Computed values

[DFT-r2SCAN] Sc₂PCl (space group No. 69), at 3 GPa: a-axis length = 6.939 Å, b-axis lattice constant = 7.458 Å, c = 12.02 Å, volumetric mass density = 3.340 g/cm3, average nearest-neighbour interatomic distance = 2.592 Å
[MACE-MPA-0 (machine-learned potential)] Ag2CoSn (space group F-43m): compression modulus = 100 GPa
[r2SCAN+D3(BJ)] P2O3 (space group Fd-3m) (remark: doubtful): heat of formation = -1.65 eV per atom; vs experiment: P4O6 (P21/m): formation enthalpy = -1640.1 kJ/mol (298 K)
[DFT-r2SCAN] InGaAlAs₃ (space group No. 156): cell volume per atom = 24.6 Å^3/atom
[PET-OMat-S (machine-learned potential)] BiTe (space group P-3m1) (remark: doubtful: it includes the strain energy of another functional's geometry): heat of formation = -0.17 eV per atom; vs experiment: formation enthalpy = -34 kJ/mol (298 K, EMF of concentration cells)
[rVV10] 2H-tungsten diselenide: volumetric mass density = 8.849 g/cm3, average nearest-neighbour interatomic distance = 2.574 Å, a-axis length = 3.352 Å, c = 13.19 Å, avg. NN distance at the Se site (3 neighbors) = 2.574 Å; vs experiment: density = 9.2 g/cm³ (hexagonal, 298 K), a = 3.282, c = 12.96 Å (2H hexagonal, quoted from earlier work)
[DFT-r2SCAN] B1 yttrium antimonide: cell volume per atom = 30.0 Å^3/atom; vs experiment: volume = 29.28 Å³/atom (diffraction)
[GFN1-xTB (tight binding)] GeSi3C3Sn (space group P3m1), +1.5% biaxial strain in the (0001) plane: computed minimum direct band gap = 0.178 eV
[DFT-PBEsol] fluorite-type Al2Cu (space group Fm-3m), -2% biaxial strain in the (001) plane (remark: doubtful): average in-plane stress (tensile positive) = -3.937 GPa
[DFT-PBE] TaZr₂N₃ (space group No. 139), +4.5% uniaxial strain along [100]: computed band gap = 0.00 eV
[DFT-r2SCAN] GaSc₃O₆ (space group No. 8) (remark: doubtful: it includes the strain energy of another functional's geometry): heat of formation = -3.33 eV per atom
[PET-MAD-S 1.6 (machine-learned potential)] SiGe (space group No. 156), at 4 GPa (remark: without LO-TO splitting): highest optical phonon frequency at Γ = 511 cm^-1; vs experiment: Si0.5Ge0.5 (diamond-type random alloy, Fd-3m): highest zone-centre phonon = 490 cm⁻¹ (film, 300 K, Raman scattering)
[PET-OMAD-S+D3(BJ) (machine-learned potential)] Ga₂BAs₃ (space group No. 156): cell volume per atom = 19.0 Å^3/atom
[PBE+U] Ba3Co2MoO9 (space group P63/mmc): maximum local spin moment = 0.000 Bohr magnetons
[DFT-r2SCAN] LuPtCu₄ (space group No. 216) (remark: doubtful: it includes the strain energy of another functional's geometry): heat of formation = -0.42 eV per atom
[DFT-PBEsol] tetragonal barium peroxide (space group No. 139), +2% uniaxial strain along [100], other dimensions held: lowest zone-center optical phonon frequency (negative if imaginary) = 131.2 cm^-1, average high-frequency dielectric constant = 3.654, mean long-wavelength refractive index = 1.911; vs experiment: unstrained BaO2 (I4/mmm): refractive index = 1.85 (at 589 nm, greatest principal value)
[PET-OMat-S (machine-learned potential)] YAlPAs (space group No. 160): cell volume per atom = 26.8 Å^3/atom
[DFT-PBE] In₃P₂Sb (space group No. 156): compression modulus = 49 GPa
[DFT-PBE] chalcopyrite cadmium silicon arsenide (space group No. 122), +4.5% biaxial strain in the (001) plane, other dimensions held (remark: without LO-TO splitting): highest optical phonon frequency at Γ = 331 cm^-1
[DFT-HSE06] InScO₃ (space group No. 194): computed minimum direct band gap = 3.978 eV
[DFT-PBE] MgHgZnS₃ (space group No. 156), on the lattice of CdHgZnS3: computed band gap = 0.94 eV
[PET-OMAD-S (machine-learned potential)] ZrTi6N7 (space group R-3m), +1.5% uniaxial strain along [1-100]: cell volume per atom = 9.7 Å^3/atom
[DFT-PBE] AgInBr₂ (space group No. 164), +3% biaxial strain in the (0001) plane: a-axis length = 4.451 Å, c = 7.252 Å, volumetric mass density = 5.104 g/cm3, average nearest-neighbour interatomic distance = 3.064 Å, shortest Br–neighbor distance in the first coordination shell = 2.971 Å, distance from Br to its farthest first-shell neighbor = 2.971 Å
[DFT-PBE] Pt₈GeSi₇ (space group No. 8), +1% biaxial strain in the (010) plane: distance from Ge to its farthest first-shell neighbor = 2.942 Å, (010) out-of-plane strain = -1.106 %
[DFT-r2SCAN] Si₃CSn₂ (space group No. 156), +3% biaxial strain in the (0001) plane (remark: doubtful: the average over energy may be far from the value at the Fermi level itself, and can even change the other way): DOS within ~0.2 eV of EF = 0.076 states/eV per atom
[vdW-DF2] indium fluoride (InF₃) (space group No. 221), on the lattice of ScF3 (remark: without LO-TO splitting): highest optical phonon frequency at Γ = 657 cm^-1
[PBE+D3(BJ)] TiSn₂S₆ (space group No. 164), +1.2% biaxial strain in the (0001) plane: E_strain = 2.752 meV atom⁻¹, average in-plane stress (tensile positive) = 1.797 GPa
[MACE-MPA-0 (machine-learned potential)] YLuAsBi (space group No. 160): heat of formation = -1.15 eV per atom
[RPBE] Rb₄PF (space group No. 187) (remark: doubtful: it includes the strain energy of another functional's geometry): heat of formation = -0.73 eV per atom
[DFT-PBE] half-Heusler MnPdSb (remark: without LO-TO splitting): highest optical phonon frequency at Γ = 183 cm^-1
[DFT-PBEsol] orthorhombic sodium tetrafluoroborate: lowest zone-center optical phonon frequency (negative if imaginary) = 41.92 cm^-1, average high-frequency dielectric constant = 1.781, mean long-wavelength refractive index = 1.335; vs experiment: refractive index = 1.301 (at 589 nm, least principal value)
[DFT-PBEsol] 14H-silicon carbide, -0.8% uniaxial strain along [11-20]: cell volume per atom = 10.3 Å^3/atom; vs experiment: unstrained SiC (P3m1): volume = 10.35 Å³/atom (diffraction)